Ga₄As₂O₉ (space group P321) / HSE06 / computed VBM–CBM gap: 5.21 eV
GdAgSn (space group P63mc) / r²SCAN / computed VBM–CBM gap: 0.00 eV
CsBi₂CuS₄ (space group P3̄m1) / HSE06 / computed VBM–CBM gap: 1.80 eV
LiV₂O₄ (space group P2/m) / r2SCAN+U / computed VBM–CBM gap: 0.38 eV
NaPt₂Se₃ (space group R3̄m) / HSE06 / computed VBM–CBM gap: 1.34 eV
PbMoSe₃ (space group Pma2) / HSE06 / computed VBM–CBM gap: 0.93 eV
Rb₂NaInF₆ (space group Fm3̄m) / PBE0 / computed VBM–CBM gap: 8.47 eV
RbCaOsO₄ (space group P4/nmm) / r²SCAN / computed VBM–CBM gap: 0.72 eV
AlB₄O₆N (space group P6₃mc) / HSE06 / computed VBM–CBM gap: 9.66 eV
NaBeAs (space group P63/mmc) / HSE06 / computed VBM–CBM gap: 1.96 eV
Ti₆PdSb (space group Pm3̄) / r²SCAN / computed VBM–CBM gap: 0.00 eV
RbBiS₂ (space group R3̄m) / HSE06 / computed VBM–CBM gap: 2.02 eV [measured: band gap = 1.36 eV (300 K, thermal gap)]
MnFeGe (space group P4/nmm) / GGA-PBE / computed VBM–CBM gap: 0.00 eV
Ca₅SiSb₂ (space group P3̄m1) / HSE06 / computed VBM–CBM gap: 0.87 eV
Ti₅Os₃Cu₄ (space group P4/mmm) / GGA-PBE / computed VBM–CBM gap: 0.00 eV
Ca₄As₂O (space group I4/mmm) / r2SCAN+rVV10 / computed VBM–CBM gap: 1.85 eV
K₃(B₂H₇)(B₁₂H₁₂) (space group P1), treated as non-magnetic / r²SCAN / computed VBM–CBM gap: 5.69 eV
CsIrO₄ (space group Pbcm) / HSE06 / computed VBM–CBM gap: 0.00 eV
GdScCl6 (space group R-3) / r²SCAN / computed VBM–CBM gap: 3.77 eV
AlSbTe (space group Cc) / r2SCANh / computed VBM–CBM gap: 2.04 eV
KVWCl₆ (space group P1) / HSE06 / computed VBM–CBM gap: 2.84 eV
GeI₂Br (space group C2/m) / HSE06 / computed VBM–CBM gap: 2.95 eV
LiBeN (space group P21/c) / GW (G₀W₀@r2SCAN) / computed VBM–CBM gap: 4.69 eV
CsRb₂BiF₆ (space group R3) / HSE06 / computed VBM–CBM gap: 6.22 eV
Mg₂Os₄IrSi₃ (space group R3m) / r²SCAN / computed VBM–CBM gap: 0.00 eV
RbBF₄ (space group I4₁/amd) / GGA-PBE / computed VBM–CBM gap: 7.60 eV
VSiF₆ (space group Fm3̄m) / HSE06 / computed VBM–CBM gap: 4.76 eV
Pd(NO3)2 (space group P21/c) / HSE06 / computed VBM–CBM gap: 3.54 eV
KLaF₄ (space group I4₁/amd) / r2SCANh / computed VBM–CBM gap: 8.81 eV
KNiVO₄ (space group Pna2₁) / r²SCAN / computed VBM–CBM gap: 2.05 eV
CsAuS (space group Cmcm) / HSE06 / computed VBM–CBM gap: 2.76 eV
3R-NbSe₂ (space group R3m) / r2SCAN+D4 / computed VBM–CBM gap: 0.00 eV [measured: NbSe2 (P63/mmc): band gap = 0 eV (a metal, no gap)]